First-principles data

- orthorhombic Mg2AsN3 in Cmc21, no. 36: LDA volume 12 A^3/atom
- Mg2HgSeTe2 in Cm: HSE06 volume 32 A^3/atom
- orthorhombic LiZr3 in Cmcm, no. 63: optB88-vdW volume 22 A^3/atom
- WAl3 in Pmm2: r2SCAN volume 15 A^3/atom
- Cs2NaInH6 in Fm-3m: r²SCAN+D3(BJ) volume 17 A^3/atom
- tetragonal CaTi2Cu3 in P4/mmm, no. 123: SevenNet-0 (machine-learned potential) volume 17 A^3/atom
- SiP in R-3m, -2% biaxial strain in the (0001) plane: r²SCAN+D3(BJ) volume 20 A^3/atom; vs lab value: unstrained SiP (Cmc21): volume 20.64 Å³/atom (293 K, diffraction)
- tetragonal ScRhCuSi2 in I-4m2, no. 119: revTPSS volume 15 A^3/atom
- orthorhombic Bi2SO6 in Ccce, no. 68: MACE-MPA-0+D3(BJ) (machine-learned potential) volume 13 A^3/atom
- monoclinic Be2Si2P3Sb in C2, no. 5: SCAN+rVV10 volume 18 A^3/atom
- EuLaPd2Sb2 in P-3m1: HSE06 volume 26 A^3/atom
- stannite Cu2HgGeS4: LDA volume 19 A^3/atom; vs lab value: volume 19.84 Å³/atom (diffraction)
- LaSeCl in Pmmn: LDA volume 28 A^3/atom
- cubic Ba2MnTeO6 in Fm-3m, no. 225: PBEsol (remark: not the ground state) volume 14 A^3/atom; vs lab value: volume 13.82 Å³/atom (2 K, diffraction)
- tetragonal LaEr2Tl in P4/mmm, no. 123: MACE-MPA-0 (machine-learned potential) volume 31 A^3/atom
- CdSiN2 in I-42d: PBEsol volume 12 A^3/atom
- orthorhombic Ni2As in Immm, no. 71: LDA volume 12 A^3/atom
- tetragonal SrHfO3, ε_biax = +3% in the (001) plane: optB88-vdW volume 14 A^3/atom
- AlB2P3 in P3m1, -1.5% uniaxial strain along [0001]: r2SCAN volume 14 A^3/atom
- hexagonal Mg3ZnO4 in P-6m2, no. 187, ε_biax = +0.75% in the (0001) plane: rigid-ion Morse (force field) volume 11 A^3/atom
- cubic TiPdNiIn in F-43m, no. 216: OFR2 volume 15 A^3/atom
- tetragonal NiGa2Se4 in I-4, no. 82: PET-OMat-S (machine-learned potential) volume 24 A^3/atom
- tetragonal Sr2STe in P4/mmm, no. 123: r2SCAN volume 33 A^3/atom
- tetragonal TaF4 in I4/mmm, no. 139: LDA volume 12 A^3/atom
- tetragonal RbMgAgTe2 in I-4m2, no. 119: r2SCAN volume 32 A^3/atom
- HfTaV4 in F-43m: PBEsol volume 15 A^3/atom
- trigonal GeSi2 in P-3m1, no. 164, ε_biax = -0.5% in the (0001) plane: PBEsol volume 21 A^3/atom
- rhombohedral SrThBr6 in R-3, no. 148, ε_biax = +1% in the (0001) plane: PBEsol volume 37 A^3/atom
- orthorhombic Cd4STe3 in Pmn21, no. 31: vdW-DF-C09 volume 32 A^3/atom
- tetragonal TiPdAu in I4mm, no. 107: MACE-MPA-0 (machine-learned potential) volume 16 A^3/atom
- tetragonal LiSrP in P4/nmm, no. 129: GAM volume 22 A^3/atom
- rhombohedral Nb2Cr3Mo in R-3m, no. 166: r²SCAN+SOC volume 15 A^3/atom